{"formula": "ZrHfCN", "sg": "P4/mmm", "xc": "DFT (PBEsol)", "orientationally averaged ρλ figure of merit [10⁻¹⁶ Ω m²]": 11.32, "in-plane ρ0 × λ (⊥ c) [10⁻¹⁶ Ω m²]": 11.73, "c-axis resistivity–mean free path product [10⁻¹⁶ Ω m²]": 10.57, "VRH Poisson's ratio": 0.203, "longitudinal sound velocity vl (polycrystalline) [km/s]": 7.137, "polycrystalline shear wave velocity [km/s]": 4.358}
{"formula": "Mo2SiP", "sg": "P-6m2", "xc": "r2SCAN meta-GGA", "orientationally averaged ρλ figure of merit [10⁻¹⁶ Ω m²]": 12.66, "in-plane ρ0 × λ (⊥ c) [10⁻¹⁶ Ω m²]": 12.57, "c-axis resistivity–mean free path product [10⁻¹⁶ Ω m²]": 12.85, "VRH Poisson's ratio": 0.253, "longitudinal sound velocity vl (polycrystalline) [km/s]": 7.391, "polycrystalline shear wave velocity [km/s]": 4.253}
{"formula": "TaVN", "sg": "P3m1", "xc": "r2SCAN meta-GGA", "orientationally averaged ρλ figure of merit [10⁻¹⁶ Ω m²]": 9.682, "in-plane ρ0 × λ (⊥ c) [10⁻¹⁶ Ω m²]": 10.08, "c-axis resistivity–mean free path product [10⁻¹⁶ Ω m²]": 8.969, "VRH Poisson's ratio": 0.288, "longitudinal sound velocity vl (polycrystalline) [km/s]": 6.248, "polycrystalline shear wave velocity [km/s]": 3.412}
{"formula": "Ta₂RuCu", "sg": "P4mm, tetragonal", "xc": "DFT (PBEsol)", "orientationally averaged ρλ figure of merit [10⁻¹⁶ Ω m²]": 14.50, "in-plane ρ0 × λ (⊥ c) [10⁻¹⁶ Ω m²]": 13.21, "c-axis resistivity–mean free path product [10⁻¹⁶ Ω m²]": 18.02, "VRH Poisson's ratio": 0.328, "longitudinal sound velocity vl (polycrystalline) [km/s]": 4.979, "polycrystalline shear wave velocity [km/s]": 2.520}
{"formula": "TiV₂CN₂", "sg": "P6̄m2, hexagonal", "case": "on the lattice of TiW2CN2", "xc": "DFT (PBEsol)", "orientationally averaged ρλ figure of merit [10⁻¹⁶ Ω m²]": 13.45, "in-plane ρ0 × λ (⊥ c) [10⁻¹⁶ Ω m²]": 10.84, "c-axis resistivity–mean free path product [10⁻¹⁶ Ω m²]": 25.92}
{"formula": "TaSiC₂", "sg": "P4̄m2, tetragonal", "xc": "DFT (PBEsol)", "orientationally averaged ρλ figure of merit [10⁻¹⁶ Ω m²]": 10.62, "in-plane ρ0 × λ (⊥ c) [10⁻¹⁶ Ω m²]": 9.339, "c-axis resistivity–mean free path product [10⁻¹⁶ Ω m²]": 14.66, "VRH Poisson's ratio": 0.371, "longitudinal sound velocity vl (polycrystalline) [km/s]": 5.977, "polycrystalline shear wave velocity [km/s]": 2.709}
{"formula": "SrMgSi", "sg": "P6̄m2, hexagonal", "xc": "DFT (PBEsol)", "orientationally averaged ρλ figure of merit [10⁻¹⁶ Ω m²]": 32.98, "in-plane ρ0 × λ (⊥ c) [10⁻¹⁶ Ω m²]": 47.97, "c-axis resistivity–mean free path product [10⁻¹⁶ Ω m²]": 20.29, "VRH Poisson's ratio": 0.240, "longitudinal sound velocity vl (polycrystalline) [km/s]": 4.958, "polycrystalline shear wave velocity [km/s]": 2.900}
{"formula": "LiAgGe", "sg": "P6₃/mmc, hexagonal", "xc": "r2SCAN meta-GGA", "orientationally averaged ρλ figure of merit [10⁻¹⁶ Ω m²]": 11.51, "in-plane ρ0 × λ (⊥ c) [10⁻¹⁶ Ω m²]": 13.41, "c-axis resistivity–mean free path product [10⁻¹⁶ Ω m²]": 8.970, "VRH Poisson's ratio": 0.353, "longitudinal sound velocity vl (polycrystalline) [km/s]": 3.872, "polycrystalline shear wave velocity [km/s]": 1.843}
{"formula": "AlB2-type tantalum diboride", "sg": "P6/mmm, hexagonal", "xc": "r2SCAN meta-GGA", "orientationally averaged ρλ figure of merit [10⁻¹⁶ Ω m²]": 5.833, "in-plane ρ0 × λ (⊥ c) [10⁻¹⁶ Ω m²]": 5.904, "c-axis resistivity–mean free path product [10⁻¹⁶ Ω m²]": 5.696, "VRH Poisson's ratio": 0.230, "longitudinal sound velocity vl (polycrystalline) [km/s]": 6.950, "polycrystalline shear wave velocity [km/s]": 4.117}
{"formula": "TaNbSi", "sg": "P3m1, trigonal", "xc": "DFT (PBEsol)", "orientationally averaged ρλ figure of merit [10⁻¹⁶ Ω m²]": 12.36, "in-plane ρ0 × λ (⊥ c) [10⁻¹⁶ Ω m²]": 11.15, "c-axis resistivity–mean free path product [10⁻¹⁶ Ω m²]": 15.76, "VRH Poisson's ratio": 0.395, "longitudinal sound velocity vl (polycrystalline) [km/s]": 4.785, "polycrystalline shear wave velocity [km/s]": 1.994}
{"formula": "LuAu2", "sg": "I4/mmm", "xc": "DFT (PBEsol)", "orientationally averaged ρλ figure of merit [10⁻¹⁶ Ω m²]": 15.34, "in-plane ρ0 × λ (⊥ c) [10⁻¹⁶ Ω m²]": 15.92, "c-axis resistivity–mean free path product [10⁻¹⁶ Ω m²]": 14.31, "VRH Poisson's ratio": 0.328, "longitudinal sound velocity vl (polycrystalline) [km/s]": 3.432, "polycrystalline shear wave velocity [km/s]": 1.738}
{"formula": "TaVC", "sg": "P3m1", "xc": "r2SCAN meta-GGA", "orientationally averaged ρλ figure of merit [10⁻¹⁶ Ω m²]": 23.06, "in-plane ρ0 × λ (⊥ c) [10⁻¹⁶ Ω m²]": 24.39, "c-axis resistivity–mean free path product [10⁻¹⁶ Ω m²]": 20.80, "VRH Poisson's ratio": 0.285, "longitudinal sound velocity vl (polycrystalline) [km/s]": 6.180, "polycrystalline shear wave velocity [km/s]": 3.388}
{"formula": "TiMoGe₂", "sg": "P4mm, tetragonal", "xc": "DFT (PBEsol)", "orientationally averaged ρλ figure of merit [10⁻¹⁶ Ω m²]": 11.85, "in-plane ρ0 × λ (⊥ c) [10⁻¹⁶ Ω m²]": 8.992, "c-axis resistivity–mean free path product [10⁻¹⁶ Ω m²]": 32.43, "VRH Poisson's ratio": 0.268, "longitudinal sound velocity vl (polycrystalline) [km/s]": 6.042, "polycrystalline shear wave velocity [km/s]": 3.403}
{"formula": "ZrTaGe₂", "sg": "P4/mmm, tetragonal", "xc": "DFT (PBEsol)", "orientationally averaged ρλ figure of merit [10⁻¹⁶ Ω m²]": 13.85, "in-plane ρ0 × λ (⊥ c) [10⁻¹⁶ Ω m²]": 14.49, "c-axis resistivity–mean free path product [10⁻¹⁶ Ω m²]": 12.72, "VRH Poisson's ratio": 0.313, "longitudinal sound velocity vl (polycrystalline) [km/s]": 4.870, "polycrystalline shear wave velocity [km/s]": 2.540}
{"formula": "1T-palladium ditelluride", "case": "-4.5% uniaxial strain along [11-20], other dimensions held", "xc": "DFT (PBEsol)", "remark": "doubtful", "orientationally averaged ρλ figure of merit [10⁻¹⁶ Ω m²]": 12.35}
{"formula": "HfZrN2", "sg": "P-6m2", "xc": "DFT (PBEsol)", "orientationally averaged ρλ figure of merit [10⁻¹⁶ Ω m²]": 13.31, "in-plane ρ0 × λ (⊥ c) [10⁻¹⁶ Ω m²]": 27.78, "c-axis resistivity–mean free path product [10⁻¹⁶ Ω m²]": 6.519, "VRH Poisson's ratio": 0.249, "longitudinal sound velocity vl (polycrystalline) [km/s]": 6.779, "polycrystalline shear wave velocity [km/s]": 3.919}
{"formula": "C15 LaRh₂", "sg": "Fd3̄m, cubic", "xc": "DFT (PBEsol)", "orientationally averaged ρλ figure of merit [10⁻¹⁶ Ω m²]": 17.56, "VRH Poisson's ratio": 0.351, "longitudinal sound velocity vl (polycrystalline) [km/s]": 4.598, "polycrystalline shear wave velocity [km/s]": 2.202, "elastic-constant Debye temperature TD [K]": 280.6}
{"formula": "RuMoCSi", "sg": "P3m1, trigonal", "xc": "DFT (PBEsol)", "orientationally averaged ρλ figure of merit [10⁻¹⁶ Ω m²]": 10.21, "in-plane ρ0 × λ (⊥ c) [10⁻¹⁶ Ω m²]": 8.274, "c-axis resistivity–mean free path product [10⁻¹⁶ Ω m²]": 19.21, "VRH Poisson's ratio": 0.365, "longitudinal sound velocity vl (polycrystalline) [km/s]": 6.609, "polycrystalline shear wave velocity [km/s]": 3.045}
{"formula": "AgCuRu", "sg": "P3m1, trigonal", "xc": "r2SCAN meta-GGA", "orientationally averaged ρλ figure of merit [10⁻¹⁶ Ω m²]": 7.274, "in-plane ρ0 × λ (⊥ c) [10⁻¹⁶ Ω m²]": 6.030, "c-axis resistivity–mean free path product [10⁻¹⁶ Ω m²]": 12.39, "VRH Poisson's ratio": 0.358, "longitudinal sound velocity vl (polycrystalline) [km/s]": 4.874, "polycrystalline shear wave velocity [km/s]": 2.290}
{"formula": "WGeC2", "sg": "P3m1", "xc": "DFT (PBEsol)", "orientationally averaged ρλ figure of merit [10⁻¹⁶ Ω m²]": 18.97, "in-plane ρ0 × λ (⊥ c) [10⁻¹⁶ Ω m²]": 18.13, "c-axis resistivity–mean free path product [10⁻¹⁶ Ω m²]": 20.92, "VRH Poisson's ratio": 0.300, "longitudinal sound velocity vl (polycrystalline) [km/s]": 5.954, "polycrystalline shear wave velocity [km/s]": 3.184}
{"formula": "NbVMo", "sg": "I4mm, tetragonal", "experimental value": "NbVMo (alloy, Im-3m): Poisson's ratio 0.375 (Hill average of constants from in-situ neutron diffraction)", "xc": "DFT (PBEsol)", "orientationally averaged ρλ figure of merit [10⁻¹⁶ Ω m²]": 6.190, "in-plane ρ0 × λ (⊥ c) [10⁻¹⁶ Ω m²]": 5.601, "c-axis resistivity–mean free path product [10⁻¹⁶ Ω m²]": 7.841, "VRH Poisson's ratio": 0.399, "longitudinal sound velocity vl (polycrystalline) [km/s]": 5.626, "polycrystalline shear wave velocity [km/s]": 2.308}
{"formula": "IrRhPt₂", "sg": "P3m1, trigonal", "xc": "r2SCAN meta-GGA", "orientationally averaged ρλ figure of merit [10⁻¹⁶ Ω m²]": 5.128, "in-plane ρ0 × λ (⊥ c) [10⁻¹⁶ Ω m²]": 4.461, "c-axis resistivity–mean free path product [10⁻¹⁶ Ω m²]": 7.318, "VRH Poisson's ratio": 0.351, "longitudinal sound velocity vl (polycrystalline) [km/s]": 4.657, "polycrystalline shear wave velocity [km/s]": 2.233}
{"formula": "MoTaC₂", "sg": "R3m, rhombohedral", "xc": "DFT (PBEsol)", "orientationally averaged ρλ figure of merit [10⁻¹⁶ Ω m²]": 9.861, "in-plane ρ0 × λ (⊥ c) [10⁻¹⁶ Ω m²]": 10.52, "c-axis resistivity–mean free path product [10⁻¹⁶ Ω m²]": 8.770, "VRH Poisson's ratio": 0.406, "longitudinal sound velocity vl (polycrystalline) [km/s]": 5.708, "polycrystalline shear wave velocity [km/s]": 2.275}
{"formula": "ZrVC₂", "sg": "P4/mmm, tetragonal", "xc": "DFT (PBEsol)", "orientationally averaged ρλ figure of merit [10⁻¹⁶ Ω m²]": 10.61, "in-plane ρ0 × λ (⊥ c) [10⁻¹⁶ Ω m²]": 12.69, "c-axis resistivity–mean free path product [10⁻¹⁶ Ω m²]": 7.996, "VRH Poisson's ratio": 0.215, "longitudinal sound velocity vl (polycrystalline) [km/s]": 8.867, "polycrystalline shear wave velocity [km/s]": 5.340}
{"formula": "NbRuPtCu", "sg": "P4mm, tetragonal", "xc": "DFT (PBEsol)", "orientationally averaged ρλ figure of merit [10⁻¹⁶ Ω m²]": 26.38, "in-plane ρ0 × λ (⊥ c) [10⁻¹⁶ Ω m²]": 27.23, "c-axis resistivity–mean free path product [10⁻¹⁶ Ω m²]": 24.82, "VRH Poisson's ratio": 0.345}
{"formula": "L10 NbIr", "xc": "DFT (PBEsol)", "orientationally averaged ρλ figure of merit [10⁻¹⁶ Ω m²]": 5.719, "in-plane ρ0 × λ (⊥ c) [10⁻¹⁶ Ω m²]": 5.571, "c-axis resistivity–mean free path product [10⁻¹⁶ Ω m²]": 6.040, "VRH Poisson's ratio": 0.316, "longitudinal sound velocity vl (polycrystalline) [km/s]": 5.373, "polycrystalline shear wave velocity [km/s]": 2.786}
{"formula": "A7 elemental antimony", "case": "+2% biaxial strain in the (10-10) plane, other dimensions held", "xc": "DFT (PBEsol)", "orientationally averaged ρλ figure of merit [10⁻¹⁶ Ω m²]": 76.76, "ΔE vs. the undeformed cell [meV atom⁻¹]": 7.087, "average of the two in-plane principal stresses (tension taken as positive) [GPa]": 1.836}
{"formula": "TiTaW₂", "sg": "P4mm, tetragonal", "xc": "r2SCAN meta-GGA", "orientationally averaged ρλ figure of merit [10⁻¹⁶ Ω m²]": 6.156, "in-plane ρ0 × λ (⊥ c) [10⁻¹⁶ Ω m²]": 5.396, "c-axis resistivity–mean free path product [10⁻¹⁶ Ω m²]": 8.572, "VRH Poisson's ratio": 0.353, "longitudinal sound velocity vl (polycrystalline) [km/s]": 4.508, "polycrystalline shear wave velocity [km/s]": 2.148}
{"formula": "TiNbC2", "sg": "P-3m1", "xc": "DFT (PBEsol)", "orientationally averaged ρλ figure of merit [10⁻¹⁶ Ω m²]": 11.71, "in-plane ρ0 × λ (⊥ c) [10⁻¹⁶ Ω m²]": 10.28, "c-axis resistivity–mean free path product [10⁻¹⁶ Ω m²]": 16.24, "VRH Poisson's ratio": 0.249, "longitudinal sound velocity vl (polycrystalline) [km/s]": 8.802, "polycrystalline shear wave velocity [km/s]": 5.091}
{"formula": "HfRuN", "sg": "P3m1, trigonal", "xc": "DFT (PBEsol)", "orientationally averaged ρλ figure of merit [10⁻¹⁶ Ω m²]": 9.443, "in-plane ρ0 × λ (⊥ c) [10⁻¹⁶ Ω m²]": 12.64, "c-axis resistivity–mean free path product [10⁻¹⁶ Ω m²]": 6.269, "VRH Poisson's ratio": 0.362, "longitudinal sound velocity vl (polycrystalline) [km/s]": 5.012, "polycrystalline shear wave velocity [km/s]": 2.331}
{"formula": "AuCuSn₂", "sg": "P3̄m1, trigonal", "xc": "r2SCAN meta-GGA", "orientationally averaged ρλ figure of merit [10⁻¹⁶ Ω m²]": 9.939, "in-plane ρ0 × λ (⊥ c) [10⁻¹⁶ Ω m²]": 9.185, "c-axis resistivity–mean free path product [10⁻¹⁶ Ω m²]": 11.89, "VRH Poisson's ratio": 0.340, "longitudinal sound velocity vl (polycrystalline) [km/s]": 3.635, "polycrystalline shear wave velocity [km/s]": 1.791}
{"formula": "CuRu₃", "sg": "P6̄m2, hexagonal", "xc": "DFT (PBEsol)", "orientationally averaged ρλ figure of merit [10⁻¹⁶ Ω m²]": 6.338, "in-plane ρ0 × λ (⊥ c) [10⁻¹⁶ Ω m²]": 5.441, "c-axis resistivity–mean free path product [10⁻¹⁶ Ω m²]": 9.460, "VRH Poisson's ratio": 0.291, "longitudinal sound velocity vl (polycrystalline) [km/s]": 6.260, "polycrystalline shear wave velocity [km/s]": 3.397}